At the r2SCAN level, RuWMo2 (space group Fm-3m) (in the NbWMo2 lattice) shows a density of states within about 0.2 eV of the Fermi energy of 1.226 states/eV per atom, an average vF of 3.720 10⁵ m/s, a Drude plasma energy ħω_p averaged over directions of 7.010 eV and a product of resistivity and electron mean free path, averaged over directions of 5.356 10⁻¹⁶ Ω m².

According to PBEsol, rock-salt HfN has a density of states within about 0.2 eV of the Fermi energy of 0.301 states/eV per atom, an average vF of 11.02 10⁵ m/s, a Drude plasma energy ħω_p averaged over directions of 9.318 eV and a product of resistivity and electron mean free path, averaged over directions of 6.507 10⁻¹⁶ Ω m². When HfN (Fm-3m) is measured, the plasma energy is 8.01 eV (film, 295 K, Drude-Lorentz fit to published optical spectra).

According to WC, LiAl (space group Fd-3m) (in the LiZn lattice) has a density of states within about 0.2 eV of the Fermi energy of 0.158 states/eV per atom and an average vF of 5.287 10⁵ m/s.

At the LDA level, D022 VAl3 (space group I4/mmm) (+4.5% uniaxial strain along [110], other dimensions held) (remark: doubtful) shows a density of states within about 0.2 eV of the Fermi energy of 0.211 states/eV per atom.

According to PBEsol, TaN (space group P-62m) (+4.5% shear strain between [11-20] and [1-100]) has a density of states within about 0.2 eV of the Fermi energy of 0.101 states/eV per atom, a Drude plasma energy ħω_p averaged over directions of 3.239 eV, a product of resistivity and electron mean free path, averaged over directions of 34.55 10⁻¹⁶ Ω m², an E_strain of 11.86 meV/atom and a τ_shear of 7.487 GPa.

At the PBEsol level, ScCu2Ga (space group Fm-3m) (in the ScNi2Ga lattice) shows a density of states within about 0.2 eV of the Fermi energy of 0.320 states/eV per atom, an average vF of 6.086 10⁵ m/s, an isotropic shear modulus μ (Hill approximation) of 59.77 GPa, an E_VRH of 159.8 GPa, an elastic stiffness c11 of 203.7 GPa and an elastic stiffness c12 of 142.9 GPa.

At the PBEsol level, TiP-type ZrAs (space group P63/mmc) (-1% biaxial strain in the (0001) plane) shows a density of states within about 0.2 eV of the Fermi energy of 0.290 states/eV per atom, an E_strain of 2.199 meV/atom and an avg. in-plane stress (+ = tension) of -1.854 GPa.

According to PBE, WMoNSi (space group Pmm2) (in the WMoCSi lattice) has a density of states within about 0.2 eV of the Fermi energy of 0.450 states/eV per atom and an average vF of 4.002 10⁵ m/s.